At the RPBE level, the (130) surface of MnCo10Al9 (P1) shows a RPBE-calculated hydrogen adsorption energy ΔE_H* of -0.61 eV, a RPBE-calculated nitrogen adsorption energy ΔE_N* of -0.56 eV and a ΔE_H* − ΔE_N* (RPBE) of -0.05 eV.
As measured, In2Se3 (R-3m) has a volume of 27.85 Å³/atom (diffraction). According to r2SCAN+rVV10, monoclinic indium(III) selenide (Cm) has a volume of 26.8 Å^3/atom.
At the HSE06 level, Ra4TiO6 (I4/mmm) shows a calculated minimum vertical gap between the valence and conduction bands of 3.20 eV.
According to r²SCAN, orthorhombic W-Mo-Os compound W16Mo15Os (Immm) has a G-modulus of 142 GPa and a Young's modulus E of 367 GPa.